rev-vdW-DF2 run on Sn₃Se₂S₄ (No. 2), 2D form, number of layers: 1 finished: calculated direct band gap = 1.459 eV
DFT (LDA) run on Au₅Cu (No. 189) finished: near-Fermi-level density of states (DOS, window half-width ≈ 0.4 eV) = 0.279 states/eV per atom
r2SCAN+rVV10 run on IrCo (No. 160), Ru incorporated on the Co sublattice (site 4 of 4), x_Ru = 6.25% (remark: not the ground state) finished: near-Fermi-level density of states (DOS, window half-width ≈ 0.4 eV) = 1.038 states/eV per atom, spin polarisation near the Fermi level = -31.73 %, highest spin moment of any atom = 2.070 μB
PET-MAD-S 1.6 (machine-learned potential) run on CaIr2GaSi (P4/nmm) finished: lowest zone-centre optic mode frequency (negative when imaginary) = 57.21 cm-1
DFT-PBEsol run on YTe₂ (No. 129), neutral Te vacancy (5-fold site), calculated in a cell of 24 atoms finished: near-Fermi-level density of states (DOS, window half-width ≈ 0.4 eV) = 0.343 states/eV per atom
MACE-MPA-0 (machine-learned potential) run on Ag₃SF₂ (No. 12), Br incorporated on the S sublattice, sublattice concentration 1/5 (remark: doubtful: it relaxed to a cell whose proportions differ from the given one's by over 8%) finished: ΔE_sub = -0.6 eV
MS-PBEl run on KInSbH(11-20) surface (No. 160), 11.3 Å slab finished: E_vac − E_CBM = 2.5 eV
hybrid DFT (HSE06) run on Na2MnSnO4 (P2/m), Al substituting for Mn, 1 in 4 finished: near-Fermi-level density of states (DOS, window half-width ≈ 0.4 eV) = 0.049 states/eV per atom, spin polarisation near the Fermi level = -1.89 %, total magnetic moment per cell = 14.89 μB, highest spin moment of any atom = 4.437 μB
DFT (r2SCAN) run on K4BeP2 (R-3m), (11-20) surface, 5.5 Å film finished: E_vac − E_CBM = 1.0 eV
hybrid DFT (HSE06) run on low-temperature orthorhombic sodium cyanide(0 0 1) surface (No. 59), 9.7 Å slab finished: surface energy per unit area = 0.4 J/m^2
r2SCAN+D3(BJ) run on InGa₂Te₃ (No. 8), 2D form, number of layers: 1 finished: harmonic average of the effective mass of holes over crystal directions = 0.351 m_0
AM05 run on ordered In₀.₈Al₀.₂P₀.₂As₀.₈ (No. 119) finished: calculated E_gap (HOMO-LUMO) = 0.196 eV
DFT (r2SCAN) run on Pt8In (I4/mmm), (001) surface, 7.9 Å film finished: near-Fermi-level density of states (DOS, window half-width ≈ 0.2 eV) = 0.984 states/eV per atom
MACE-MPA-0 (machine-learned potential) run on Nb₈Ni₃Pt (No. 12) finished: B0 = 191 GPa
MACE-MPA-0 (machine-learned potential) run on Mg8Rh2Au (C2/m), (001) surface, 18.5 Å film finished: surface energy per unit area = 1.2 J/m^2
DFT (r2SCAN) run on CoS2 (Pa-3) finished: volume = 14 Å³/atom [lab value: volume 14.16 Å³/atom (295 K, diffraction)]